CrSCl (space group Pmmn), +0.5% biaxial strain in the (001) plane by rev-vdW-DF2 → largest spin moment on one atom 2.889 μB, magnetocrystalline anisotropy (positive for an easy axis) -0.006 meV/atom, magnetocrystalline anisotropy per volume (positive for an easy axis) -0.049 MJ/m³, orbital moment of the most magnetic element -0.022 μB, energy relative to the unstrained cell 0.370 meV/atom, mean in-plane stress, positive in tension 0.736 GPa
tetragonal LaCuSb₂O₇Cl (space group P4/mmm), at 6 GPa by HSE → largest spin moment on one atom 0.779 μB
tetragonal Ag₂FeCuP₂O₈ (space group P-4), -1.5% uniaxial strain along [001] by HSE (remark: doubtful: it relaxed to a cell whose proportions differ from the given one's by over 8%) → largest spin moment on one atom 3.542 μB, energy relative to the unstrained cell 0.177 meV/atom, uniaxial stress, positive in tension -0.307 GPa
tetragonal UOS (space group P4/nmm) by r²SCAN → largest spin moment on one atom 2.007 μB [measured: ordered moment 2 μB (PbFCl type, for U)]
monoclinic Ti₂ZrMoS₈ (space group P2/m) by HSE12 → largest spin moment on one atom 1.556 μB
TiVO4 (space group I41md), +1% uniaxial strain along [100] by HSE → largest spin moment on one atom 1.006 μB
cubic Ba₂UMnS₆ (space group Fm-3m), +0.5% uniaxial strain along [110] by r²SCAN+SOC → largest spin moment on one atom 4.001 μB, largest orbital moment on one atom, in size 0.431 μB
triclinic NaMnO₂ (space group P-1), on the lattice of AgMnO2 by PBE0 → largest spin moment on one atom 3.714 μB [measured: unstrained NaMnO2 (P-1): ordered moment 2.92 μB (for Mn, neutron powder diffraction)]
tetragonal HgCoC₄N₄Se₄ (space group I-4) by TPSS → largest spin moment on one atom 2.528 μB
trigonal TlNiAlF₆ (space group P312), +2.4% biaxial strain in the (0001) plane by mBJ → largest spin moment on one atom 1.878 μB
rhombohedral Mn₃WO₆ (space group R-3), -1% uniaxial strain along [11-20] by GGA-PBEsol (remark: not the ground state) → largest spin moment on one atom 4.364 μB, energy relative to the unstrained cell 0.493 meV/atom, uniaxial stress, positive in tension -1.183 GPa [measured: unstrained Mn3WO6 (Ni3TeO6-type, R3): ordered moment 4.4 μB (for Mn, 5 K, neutron powder diffraction)]
rhombohedral Mn₃Sn₂Se₂ (space group R-3m), spins alternating (0001) planes by GGA-PBEsol → largest spin moment on one atom 1.940 μB, energy relative to the ferromagnetic start -6.26 meV per Mn atom
tetragonal Ba₃V₂O₇ (space group I4/mmm) by HSE → largest spin moment on one atom 1.099 μB
triclinic CuS₂C₂O₆F₆ (space group P-1) by mBEEF → largest spin moment on one atom 0.764 μB
MnCl2 (space group Cmc21) by r²SCAN+rVV10 → largest spin moment on one atom 4.554 μB
CdCo3V4O12 (space group Im-3) by r²SCAN → largest spin moment on one atom 2.475 μB
EuCuSF (space group P4/nmm) by LDA → largest spin moment on one atom 6.738 μB
tetragonal Fe₄Pt (space group I4/m), spins 120° spiral by LDA → largest spin moment on one atom 2.114 μB, energy relative to the parallel start 230.7 meV per Fe atom
monoclinic Ru₄Ag₂CuNi₅ (space group Cm), Cm order with 33% unlike pairs by HSE → largest spin moment on one atom 1.985 μB
monoclinic GdAsSO₂ (space group Cm) by GGA-PBEsol → largest spin moment on one atom 6.673 μB
orthorhombic Cr₂Se₂ClI (space group Pmm2), +3% biaxial strain in the (001) plane, other dimensions held by r²SCAN+SOC → largest spin moment on one atom 3.203 μB, largest orbital moment on one atom, in size 0.019 μB
PdFeO2 (space group R-3m) by HSE (remark: doubtful: the result may owe much to the strain of another method's geometry) → largest spin moment on one atom 1.061 μB
monoclinic SbNi₇O₁₂ (space group Cm) by PBE+U → largest spin moment on one atom 1.470 μB
FePO4 (space group C2) by GGA-PBEsol → largest spin moment on one atom 3.924 μB [measured: FePO4 (Pnma): ordered moment 4.15 μB (for Fe, at 2 K, by neutron diffraction, on a powder)]
rhombohedral V₆FeNi₆ (space group R-3m) by GGA-PBE → largest spin moment on one atom 0.310 μB
tetragonal GdBi₂O₄Cl (space group P4/mmm), -3% biaxial strain in the (001) plane by r²SCAN → largest spin moment on one atom 6.876 μB, energy relative to the unstrained cell 24.84 meV/atom, mean in-plane stress, positive in tension -8.034 GPa
monoclinic BaLiNiF₆ (space group C2) by HSE → largest spin moment on one atom 0.868 μB
tetragonal Ag₂CoSnS₄ (space group I-4) by r²SCAN → largest spin moment on one atom 2.350 μB
triclinic C₁₀H₈Cl₂CuI₂N₂ (space group P-1) by r²SCAN+D3(BJ)-ATM → largest spin moment on one atom 0.595 μB
tetragonal LiMnAs (space group P4/nmm) by rSCAN → largest spin moment on one atom 3.892 μB [measured: ordered moment 3.72 μB (for Mn, at 1.6 K, by neutron diffraction, on a powder)]
CrGeO3 (space group Pmma), spins alternating (100) planes by rVV10 → largest spin moment on one atom 3.437 μB, energy relative to the ferromagnetic start -30.16 meV per Cr atom
triclinic W₃FeS₄ (space group P-1) by r²SCAN+rVV10 → largest spin moment on one atom 3.336 μB